Calculated properties

| Crystal | Symmetry | System | Functional | Remark | Mean atomic volume [Å³/atom] | lab value |
|---|---|---|---|---|---|---|
| PdGaSn | F-43m | - | DFT-LDA | - | 19 | - |
| Li3NbO4 | I-42m | - | PET-OMat-S (machine-learned potential) | - | 12 | Li3NbO4 (C2/m): volume = 9.39 Å³/atom (20 K, diffraction) |
| Mn4Zn3GaGe4 | Amm2 | - | PET-OMat-S (machine-learned potential) | - | 15 | - |
| TiCrN | P4/nmm | - | HISS | - | 10 | - |
| Ga4N3As | Cm | - | GGA-PBEsol | - | 14 | - |
| MgHg2Te3 | Cmc21 | - | GGA-PBEsol | - | 34 | - |
| YZn2Al3 | P6/mmm | - | r²SCAN | - | 18 | - |
| CeAgO | P4/nmm | - | HSE | - | 21 | - |
| Ta2NbVS8 | Pmm2 | - | HSE06+D3(BJ) | - | 18 | - |
| TaMo6 | R-3m | - | HSE | - | 16 | - |
| Cs2K2ZnP2 | R-3m | - | GGA-PBEsol | - | 37 | - |
| CaMn2As2 | P-3m1 | - | TM | not the ground state | 19 | - |
| ScHfIrPd | F-43m | - | BLYP+SOC | - | 18 | - |
| CuAsTe | Pmn21 | - | SG4 | - | 20 | - |
| PtAuIn2 | P-3m1 | - | HSE | - | 21 | - |
| AgAl4 | R-3m | -2% [11-20] uniaxial strain | r²SCAN | - | 16 | - |
| MgLu2C2 | P-3m1 | - | PET-OMat-S (machine-learned potential) | - | 15 | - |
| AgIn3As2S2 | P-4m2 | at 3 GPa | HSE | - | 25 | - |
| ScNi | Pm-3m | - | r²SCAN | - | 16 | volume = 15.94 Å³/atom (diffraction) |
| BaMgAg2Al | I-4m2 | - | HSE | - | 26 | - |
| FeRhCo4 | Amm2 | - | GGA-PBEsol | - | 11 | - |
| Sc2AsS | C2/m | - | r²SCAN | - | 19 | - |
| In3Al2P2Sb3 | R3m | - | HSEsol | - | 28 | - |
| ZnAl2O4 spinel | Fd-3m | -1% biaxial strain in the (110) plane | rigid-ion Morse (force field) | - | 9 | unstrained ZnAl2O4 (Fd-3m): volume = 9.46 Å³/atom (diffraction) |